First-principles data

When Zn substituting for Mg in MgCr2O4 in I41/amd (1 in 4) is calculated with PBEsol, the M_tot per cell is 0.001 Bohr magnetons and the highest spin magnetic moment among all atomic sites is 2.703 Bohr magnetons. We ran PBE on Na2TaNbO6 in P4mm, #99 (remark: doubtful) and found that its hole eff. mass (directional harmonic avg.) is 1.701 m_0. We ran PBEsol on HfTiSi4 in F222 and found that its mean atomic volume is 15 Å^3/atom. We ran MACE-MPA-0+D3(BJ) (machine-learned potential) on a neutral S vacancy in In4Se3S in P3m1 (32-atom cell, from the pure elements) and found that its energy of formation is 2.7 eV. We ran AM05 on the (100) surface of SiC in Ama2 (8.6 Å film) and found that its VBM depth below vacuum is 4.9 eV. When SiC (cubic, F-43m) is measured, the ionisation energy is 7 eV (photoemission threshold). When ZrTiSe3S in Amm2, #38 is calculated with PBEsol, the calculated E_gap is 0.0 eV. We ran PBEsol on the (100) surface plane of Ta2Se in P4/nmm, #129 (t_film = 5.0 Å) and found that its work function Φ is 3.9 eV. When the (100) surface plane of Pt3Pd2 in C2/m, #12 (t_film = 4.0 Å) is calculated with vdW-DF-C09, the calculated E_gap is 0.0 eV. When the (100) surface plane of YSc4N5 in C2/m, #12 (t_film = 14.1 Å) is calculated with rev-vdW-DF2, the E_vac − E_CBM is 3.8 eV. We ran PBE on the (0001) surface plane of hexagonal close-packed zinc (t_film = 9.9 Å) and found that its calculated E_gap is 0.0 eV. Experimentally, bulk Zn (P63/mmc) has a band gap of 0 eV (a metal, no gap). When zinc-blende TlBi is calculated with PBE, the a is 6.992 Å, the volumetric mass density is 8.033 g/cm³, the mean nearest-neighbour distance is 3.028 Å and the shortest nearest-neighbor distance is 3.028 Å. We ran PBEsol+D3(BJ) on Ge2PbSiN4O2 in P1, #1 and found that its hole eff. mass (directional harmonic avg.) is 1.720 m_0. When the (100) surface plane of TiSnO4 in Pmn21, #31 (t_film = 9.2 Å) is calculated with MACE-MPA-0 (machine-learned potential), the E_surf is 1.3 J m⁻². We ran LDA on Sr4Al3GaSi4H4 in P3m1, #156 (remark: doubtful: it includes the strain energy of another functional's geometry) and found that its ΔE_mix vs. P3m1 SrAlSiH and P3m1 SrGaSiH is 1.363 meV atom⁻¹. We ran PBEsol on the (110) surface plane of zinc-blende SiSn (H-terminated 6.4 Å slab) (remark: doubtful: it includes the strain energy of another functional's geometry) and found that its surface energy referenced to the bulk and molecular H2 is 0.296 J m⁻². When a (100) surface slab of titanium monosilicide (TiSi) (approximately 7 Å thick, with Hf on the outermost Ti sites) is calculated with PBE, the near-Fermi-level density of states (DOS, window half-width ≈ 0.2 eV) is 0.567 states/eV per atom. We ran SevenNet-l3i5 (machine-learned potential) on the (11-20) surface plane of In4GaAs5 in R3m, #160 (t_film = 8.5 Å) and found that its E_surf is 0.4 J m⁻². When neutral V_Ga (site 2 of 2) in Ga3AlN2As2 in Cmm2, #35 (32-site supercell) is calculated with PBEsol (remark: doubtful), the near-Fermi-level density of states (DOS, window half-width ≈ 0.4 eV) is 0.186 states/eV per atom. We ran PBE on a neutral W vacancy in hexagonal WSi2 in P6222 (27-atom cell, W-rich) and found that its energy of formation is 1.9 eV. When TaSiC2 in P3m1, #156 is calculated with PBE, the ΔE_f is 0.1 eV/atom. We ran optB88-vdW on a free-standing 2D crystal of Sn4S5Se3 in Cm, #8 (1 layer thick) (remark: doubtful) and found that its VBM depth below vacuum is 6.4 eV. When the (110) surface plane of V2MnFe in P4/mmm, #123 (t_film = 4.0 Å) is calculated with MACE-MPA-0 (machine-learned potential), the E_surf is 2.4 J m⁻². We ran r2SCAN+rVV10 on MoPtS3Se in Pm and found that its calculated E_gap is 0.0 eV. We ran PBEsol on the (100) surface of TiMo5 in P2/m (10.9 Å film) and found that its mean nearest-neighbour distance is 2.592 Å, its distance between the top and bottom atomic planes of the slab is 9.530 Å and its shortest nearest-neighbor distance is 2.454 Å. When the (10-10) surface plane of NiAs-type nickel selenide (t_film = 12.6 Å) is calculated with r2SCAN, the near-Fermi-level density of states (DOS, window half-width ≈ 0.2 eV) is 0.626 states/eV per atom. When P_S in a sheet of MoSTe (with 25% phosphorus) is calculated with PBE, the calculated largest gap near E_F is 0.329 eV and the calculated HOMO-LUMO energy gap ΔE_HL is 0.000 eV. We ran PBE on the (010) surface plane of lutetium tantalate (LuTaO4) in Pc, #7 (t_film = 15.3 Å) and found that its E_surf is 1.0 J m⁻². We ran PBEsol on the (11-20) surface plane of SnSi2Ge3 in P3m1, #156 (H-terminated 4.1 Å slab) and found that its surface energy referenced to the bulk and molecular H2 is 0.231 J m⁻². We ran rev-vdW-DF2 on TiMoS2Te2 in P-6m2, #187 and found that its ΔE_f is -0.7 eV/atom. We ran HSE06@PBE on the (100) surface plane of beta-gallium oxide in C2/m, #12 (t_film = 11.9 Å) and found that its calculated direct band gap is 3.951 eV. As measured, bulk Ga2O3 (β, C2/m) has a smallest direct gap of 4.9 eV (ARPES). When vaesite (nickel disulfide) is calculated with PBE (remark: doubtful: it includes the strain energy of another functional's geometry), the ΔE_f is -0.3 eV/atom. Experimentally, it has a formation enthalpy of -133.89 kJ/mol (298 K). When the (100) surface plane of In5PAs4 in I-4m2, #119 (t_film = 6.5 Å) is calculated with PBE, the mean nearest-neighbour distance is 2.641 Å, the distance between the top and bottom atomic planes of the slab is 4.886 Å and the shortest nearest-neighbor distance is 2.574 Å.